Simulation summary

crystal & symmetry & system & theory & remark & result & expt. \\
\hline
WSSe & - & 2D sheet, untwisted bilayer, S facing a hollow of the other layer & PBE+D3(BJ) & doubtful & ionization potential 4.25 eV & - \\
Bi$_2$FeRuO$_6$ & R3 & 1/1 SL & HSE06 hybrid DFT & doubtful & largest atomic spin magnetic moment 4.139 μ_B & - \\
Sc$_4$AlGaN$_6$ & P4/nmm & 2/2 SL & DFT (PBEsol) & - & theoretical bandgap energy 0.20 eV & - \\
rocksalt gadolinium nitride & - & - & WC & - & density of states within about 0.4 eV of the Fermi energy 0.078 states/eV per atom; spin polarisation of the electronic states near the Fermi level 62.01 %; largest atomic spin magnetic moment 6.939 μ_B & GdN (Fm-3m): ordered moment 7 μB (film, 79.4 nm, for Gd, SQUID saturation magnetisation) \\
HfSnGeSiO$_8$ & I$\bar{4}$ & 1/1 SL & MACE-MPA-0 (machine-learned potential) & - & stiffness matrix element C44 38.49 GPa; maximum zone-centre vibrational frequency of the computational cell 825.1 cm^-1; Hill-averaged Poisson ratio 0.359; aggregate compressional wave velocity V$_P$ 6.305 km/s; speed of sound (shear waves, polycrystal) 2.957 km/s; elastic-constant Debye temperature T$_D$ 454.6 K & - \\
BiSbSe$_3$ & - & 2D sheet, 180°-twisted bilayer, Se-on-Se stacking & r2SCAN+rVV10 & doubtful & ionization potential 5.60 eV & - \\
CdCl$_2$ (cadmium chloride) & - & 2D sheet, parallel bilayer, Cl-on-Cd stacking & HSE06 hybrid DFT & - & theoretical minimum direct energy gap 5.175 eV & - \\
NbWS$_2$Se$_2$ & Pm & 2/2 SL & PBE+D3(BJ) & - & cell volume per atom 19.1 A^3/atom & - \\
KTlPb$_2$I$_6$ & C2/m & 2/2 SL & DFT-LDA & doubtful: it includes the strain energy of another functional's geometry & heat of formation -1.06 eV/atom & - \\
rhombohedral AlLaO$_3$ & - & - & MACE-MPA-0 (machine-learned potential) & - & cell volume per atom 11.2 A^3/atom & volume 11.05 Å³/atom (diffraction) \\
MoTe$_2$ (molybdenum ditelluride) & - & 2D sheet, untwisted bilayer, Te facing a hollow of the other layer & rev-vdW-DF2 & doubtful & EA 4.01 eV & - \\
Y$_2$GaN$_3$ & P$\bar{3}$m1 & - & PET-OMAD-S (machine-learned potential) & - & bulk modulus K 172 GPa & - \\
Mn$_2$CuCoGe$_2$ & P$\bar{6}$m2 & - & SCAN & - & density of states within about 0.4 eV of the Fermi energy 0.496 states/eV per atom; spin polarisation of the electronic states near the Fermi level -26.88 %; largest atomic spin magnetic moment 3.498 μ_B & - \\
infinite-layer CaCoO$_2$ & P4/mmm & - & BLYP & - & magnetic moment 0.52 μ_B/atom & - \\
InGaS2 & - & sheet, two layers, parallel, S over a hollow & r2SCAN+D3(BJ) & doubtful & ionization potential 5.89 eV & - \\
Zr$_3$Nb$_3$Hg$_2$ & R32 & 1/1 SL & DFT-LDA & - & cell volume per atom 18.9 A^3/atom & - \\
ordered Sc$_{0.5}$In$_{0.5}$BN$_2$ & P3m1 & 1/1 SL & SCAN & - & hole eff. mass (directional harmonic avg.) 0.806 m_e & - \\
TiTaW & Imma & - & DFT (PBEsol) & - & a-axis lattice constant 5.148 Å; b 5.268 Å; unit-cell parameter c 7.363 Å; D$_{calc}$ 13.73 g cm⁻³; average distance from each atom to its closest neighbor 2.737 Å; average distance from Ti to its 6 nearest neighbors 2.614 Å & - \\
MnCdSn2N2P2 & P3m1 & 2 + 2 superlattice & PET-OMat-S (machine-learned potential) & - & heat of formation 0.23 eV/atom & - \\
ordered GaAl$_{0.5}$In$_{0.5}$NAs & P3m1 & 3/3 SL & PET-OMat-S (machine-learned potential) & - & cell volume per atom 18.3 A^3/atom & - \\
ordered Nb$_3$Al$_{0.5}$Ga$_{0.5}$ & P$\bar{4}$m2 & 2/2 SL & DFT (PBEsol) & - & density of states within about 0.4 eV of the Fermi energy 1.236 states/eV per atom & - \\
InGaO$_3$ & R3c & - & DFT (PBE) & - & cell volume per atom 11.5 A^3/atom & InGaO3 (P63/mmc): volume 11.42 Å³/atom (diffraction) \\
TiCrN$_2$ & P4/mmm & 1/1 SL & DFT (PBE) & doubtful: it includes the strain energy of another functional's geometry & heat of formation -1.07 eV/atom & - \\
ordered Cd$_{0.25}$Mg$_{0.75}$Se & Cm & - & TPSS & - & hole eff. mass (directional harmonic avg.) 0.483 m_e & - \\
GaBNAs & P3m1 & - & SevenNet-l3i5 (machine-learned potential) & - & heat of formation -0.19 eV/atom & - \\
wurtzite aluminum nitride & P6$_3$mc & - & PBE+D3 & - & cell volume per atom 10.5 A^3/atom & volume 10.43 Å³/atom (diffraction) \\
Ta$_2$PSbS$_2$ & Cm & - & DFT (PBEsol) & doubtful: the average over energy may be far from the value at the Fermi level itself, and can even change the other way & density of states within about 0.4 eV of the Fermi energy 0.366 states/eV per atom & - \\
PtSSe & - & 2D sheet, 180°-twisted bilayer, Se-on-Se stacking & PET-OMat-S+D3(BJ) (machine-learned potential) & - & interlayer binding energy E$_b$ of the two sheets 0.532 J/m2 & - \\
CaCl2 & Fm-3m & - & DFT (PBEsol) & - & a-axis lattice constant 6.629 Å; D$_{calc}$ 2.530 g cm⁻³; average distance from each atom to its closest neighbor 2.870 Å; average distance from Ca to its 8 nearest neighbors 2.870 Å & CaCl2 (hydrophilite, Pnnm): density 2.15 g/cm³ \\
Bi$_2$Se$_2$Te & - & 2D sheet, bilayer, 180° twist, Se on top of Bi & LAK & - & EA 4.45 eV & - \\
WTe$_2$ (tungsten ditelluride) & - & 2D sheet & DFT-LDA & - & EA 3.17 eV & - \\
CdZnSSe & P3m1 & - & r2SCAN meta-GGA & - & m$_e$* 0.14 m_e & - \\